LiTl2InF6 [Fm-3m] (+1% uniaxial strain along [001]) was studied in PBE, where its ρ_calc equals 6.780 g/cm3, its average nearest-neighbor distance ⟨dNN⟩ equals 2.302 Å, its smallest first-neighbour distance of indium equals 2.119 Å, its longest In bond length in the first coordination shell equals 2.119 Å and its mean transverse strain ε_trans equals -0.440 %.
Mg₃SSeTe [P3m1] was studied in PBEsol, where its ρ_calc equals 3.183 g/cm3, its average nearest-neighbor distance ⟨dNN⟩ equals 2.561 Å, its cell length a equals 4.244 Å, its c-axis length equals 20.84 Å and its average distance from the Mg site to its 4 nearest neighbors equals 2.606 Å.
Within PBEsol, RbW₂O₆ [Fm3̄m] (under biaxial strain of -3% in the (001) plane) is found to have a ρ_calc of 8.216 g/cm3, an average nearest-neighbor distance ⟨dNN⟩ of 1.986 Å, a smallest first-neighbour distance of oxygen of 1.882 Å, a longest O bond length in the first coordination shell of 1.958 Å and a relative change in the (001) interplanar spacing of 0.915 %.
Within PBEsol, YIn₂GaN₄ [I4/mmm] is found to have a ρ_calc of 7.483 g/cm3, an average nearest-neighbor distance ⟨dNN⟩ of 2.157 Å, a cell length a of 4.723 Å, a c-axis length of 8.841 Å and an average distance from the In site to its 6 nearest neighbors of 2.316 Å.
Within PBEsol, YAlN₂ [P4/mmm] is found to have a ρ_calc of 5.010 g/cm3, an average nearest-neighbor distance ⟨dNN⟩ of 2.276 Å, a cell length a of 3.237 Å, a c-axis length of 4.551 Å and an average distance from the Al site to its 6 nearest neighbors of 2.285 Å.
Within PBE, PtNiSi₂ [Pmn2₁] is found to have a ρ_calc of 9.270 g/cm3, an average nearest-neighbor distance ⟨dNN⟩ of 2.367 Å, a cell length a of 3.512 Å, a unit-cell parameter b of 5.405 Å, a c-axis length of 5.850 Å and an average distance from the Pt site to its 10 nearest neighbors of 2.607 Å.
SrBaNb₂O₆ [P4/mmm] was studied in LDA, where its ρ_calc equals 6.471 g/cm3, its average nearest-neighbor distance ⟨dNN⟩ equals 2.174 Å, its cell length a equals 5.693 Å, its c-axis length equals 4.013 Å and its average distance from the Ba site to its 12 nearest neighbors equals 2.859 Å.
Within PBEsol, EuLi₂Ag₃ [Cmmm] is found to have a ρ_calc of 6.958 g/cm3, an average nearest-neighbor distance ⟨dNN⟩ of 2.774 Å, a cell length a of 5.280 Å, a unit-cell parameter b of 9.817 Å, a c-axis length of 4.507 Å and an average distance from the Li site to its 8 nearest neighbors of 2.712 Å.
Within PBEsol, fcc Pd (under biaxial strain of -2% in the (001) plane) is found to have a ρ_calc of 12.29 g/cm3, an average nearest-neighbor distance ⟨dNN⟩ of 2.685 Å, a smallest first-neighbour distance of palladium of 2.685 Å, a longest Pd bond length in the first coordination shell of 2.754 Å and a relative change in the (001) interplanar spacing of 2.949 %. In the lab, unstrained Pd (cubic, Fm-3m) shows a density of 12 g/cm³ (293 K).
Within PBE, LuAlO₃ [R32] is found to have a ρ_calc of 7.458 g/cm3, an average nearest-neighbor distance ⟨dNN⟩ of 2.007 Å, a cell length a of 5.265 Å and an average distance from the Lu site to its 6 nearest neighbors of 2.213 Å. In the lab, LuAlO3 (perovskite, Pnma) shows a density of 8.3 g/cm³ (single crystal, Ce-activated).
CaSn₂ZnSe₄ [P4mm] was studied in rev-vdW-DF2, where its ρ_calc equals 5.270 g/cm3, its average nearest-neighbor distance ⟨dNN⟩ equals 2.753 Å, its cell length a equals 5.115 Å, its c-axis length equals 7.933 Å and its mean radius of the first coordination shell around the selenium site equals 2.778 Å.
Pb₂ZrHfO₆ [I4mm] was studied in PBEsol, where its ρ_calc equals 9.114 g/cm3, its average nearest-neighbor distance ⟨dNN⟩ equals 2.130 Å, its cell length a equals 5.811 Å, its c-axis length equals 8.419 Å and its average distance from the Hf site to its 6 nearest neighbors equals 2.074 Å.
TaNb5As6 [P-6m2] was studied in r2SCAN, where its ρ_calc equals 8.629 g/cm3, its average nearest-neighbor distance ⟨dNN⟩ equals 2.626 Å, its cell length a equals 3.425 Å, its c-axis length equals 20.75 Å and its average distance from the As site to its 6 nearest neighbors equals 2.626 Å.
Within r2SCAN, BaCdOS [Cmcm] is found to have a ρ_calc of 5.676 g/cm3, an average nearest-neighbor distance ⟨dNN⟩ of 2.443 Å, a cell length a of 4.138 Å, a unit-cell parameter b of 13.33 Å, a c-axis length of 6.318 Å and an average distance from the Cd site to its 2 nearest neighbors of 2.194 Å.
Within PBE+D3(BJ), VSnTe4 [P2/m] is found to have a ρ_calc of 6.832 g/cm3, an average nearest-neighbor distance ⟨dNN⟩ of 2.734 Å, a cell length a of 6.023 Å, a unit-cell parameter b of 3.743 Å, a c-axis length of 7.360 Å and a lattice angle β of the conventional cell of 95.05 deg.
Within PBEsol, half-Heusler DyPtBi (under biaxial strain of +1.2% in the (001) plane) is found to have a ρ_calc of 12.55 g/cm3, an average nearest-neighbor distance ⟨dNN⟩ of 2.898 Å, a smallest first-neighbour distance of dysprosium of 2.898 Å, a longest Dy bond length in the first coordination shell of 2.898 Å and a relative change in the (001) interplanar spacing of -1.088 %.
HfPbO₄ [P4̄m2] was studied in PBE, where its ρ_calc equals 9.982 g/cm3, its average nearest-neighbor distance ⟨dNN⟩ equals 2.104 Å, its cell length a equals 3.668 Å, its c-axis length equals 5.559 Å and its average distance from the Pb site to its 4 nearest neighbors equals 2.147 Å.
Al4P2AsSb [Cm] was studied in PBEsol, where its ρ_calc equals 3.305 g/cm3, its average nearest-neighbor distance ⟨dNN⟩ equals 2.417 Å, its cell length a equals 13.35 Å, its unit-cell parameter b equals 4.023 Å, its c-axis length equals 6.963 Å and its lattice angle β of the conventional cell equals 100.0 deg.
Within PBEsol, KNbO₃ [C2/m] is found to have a ρ_calc of 3.826 g/cm3, an average nearest-neighbor distance ⟨dNN⟩ of 2.084 Å, a cell length a of 5.243 Å, a unit-cell parameter b of 9.695 Å, a c-axis length of 6.242 Å and a lattice angle β of the conventional cell of 99.98 deg. When KNbO3 (Amm2) is measured, the density is 4.59 g/cm³ (298 K).
Within PBEsol, Li₂BiVO₆ [R3] is found to have a ρ_calc of 5.927 g/cm3, an average nearest-neighbor distance ⟨dNN⟩ of 1.890 Å, a cell length a of 5.133 Å, a c-axis length of 13.62 Å and an average distance from the V site to its 6 nearest neighbors of 1.897 Å.
TeO2 [P212121] was studied in PBEsol, where its ρ_calc equals 5.915 g/cm3, its average nearest-neighbor distance ⟨dNN⟩ equals 1.901 Å, its cell length a equals 4.259 Å, its unit-cell parameter b equals 4.930 Å, its c-axis length equals 8.535 Å and its min. NN distance for Te equals 1.876 Å. Experimentally, it has a = 4.343 Å (single crystal, 296 K, single-crystal X-ray diffraction, on the paper's own axes). Experimentally, TeO2 (α (paratellurite), P41212) has a density of 6 g/cm³ (single crystal).
Sc₂O₃ [R3̄c] was studied in PBE, where its ρ_calc equals 3.853 g/cm3, its average nearest-neighbor distance ⟨dNN⟩ equals 2.074 Å, its cell length a equals 5.361 Å, its c-axis length equals 14.33 Å and its average distance from the Sc site to its 6 nearest neighbors equals 2.143 Å. When Sc2O3 (cubic, Ia-3) is measured, the density is 3.905 g/cm³.
Within PBEsol, Mg₄Ga₂O₇ [P6₃/mmc] is found to have a ρ_calc of 3.963 g/cm3, an average nearest-neighbor distance ⟨dNN⟩ of 1.959 Å, a cell length a of 3.231 Å, a c-axis length of 32.32 Å and an average distance from the Mg site to its 4 nearest neighbors of 1.965 Å.
Within PBEsol, GaGeInO₄ [R3m] is found to have a ρ_calc of 5.849 g/cm3, an average nearest-neighbor distance ⟨dNN⟩ of 2.022 Å, a cell length a of 3.300 Å, a c-axis length of 29.00 Å and an average distance from the Ge site to its 4 nearest neighbors of 2.236 Å.
RuMoN [P4/nmm] was studied in PBEsol, where its ρ_calc equals 10.03 g/cm3, its average nearest-neighbor distance ⟨dNN⟩ equals 2.002 Å, its cell length a equals 2.977 Å, its c-axis length equals 7.889 Å and its average distance from the Ru site to its 5 nearest neighbors equals 2.136 Å.
Lu₂YAl₃O₉ [Cmmm] was studied in PBE, where its ρ_calc equals 7.320 g/cm3, its average nearest-neighbor distance ⟨dNN⟩ equals 1.983 Å, its cell length a equals 5.217 Å, its unit-cell parameter b equals 15.65 Å, its c-axis length equals 3.689 Å and its average distance from the Lu site to its 12 nearest neighbors equals 2.602 Å.
Hf₃Ti₄N₇ [C2/m] was studied in PBEsol, where its ρ_calc equals 9.506 g/cm3, its average nearest-neighbor distance ⟨dNN⟩ equals 2.137 Å, its cell length a equals 10.20 Å, its unit-cell parameter b equals 3.078 Å, its c-axis length equals 9.230 Å and its lattice angle β of the conventional cell equals 95.78 deg.
TiCr₃Se₆ [R3] was studied in PBEsol, where its ρ_calc equals 6.042 g/cm3, its average nearest-neighbor distance ⟨dNN⟩ equals 2.468 Å, its cell length a equals 6.167 Å, its c-axis length equals 16.97 Å and its average distance from the Se site to its 4 nearest neighbors equals 2.492 Å.
SnVN₂F₂ [Pm] was studied in PBEsol, where its ρ_calc equals 5.300 g/cm3, its average nearest-neighbor distance ⟨dNN⟩ equals 1.984 Å, its cell length a equals 4.773 Å, its unit-cell parameter b equals 3.165 Å, its c-axis length equals 4.887 Å and its lattice angle β of the conventional cell equals 90.88 deg.
antiperovskite Y3TlC [Pm-3m] was studied in PBEsol, where its ρ_calc equals 6.987 g/cm3, its average nearest-neighbor distance ⟨dNN⟩ equals 2.631 Å, its cell length a equals 4.860 Å and its average distance from the Y site to its 2 nearest neighbors equals 2.430 Å.
ScNi₂ [Fd3̄m] was studied in PBE, where its ρ_calc equals 6.519 g/cm3, its average nearest-neighbor distance ⟨dNN⟩ equals 2.586 Å, its cell length a equals 6.916 Å and its average distance from the Sc site to its 16 nearest neighbors equals 2.899 Å. Experimentally, it has a = 6.926 Å (diffraction).
ScHg2Se3F [P-6m2] was studied in PBEsol, where its ρ_calc equals 8.425 g/cm3, its average nearest-neighbor distance ⟨dNN⟩ equals 2.647 Å, its cell length a equals 3.867 Å, its c-axis length equals 10.68 Å and its average distance from the Hg site to its 6 nearest neighbors equals 2.823 Å.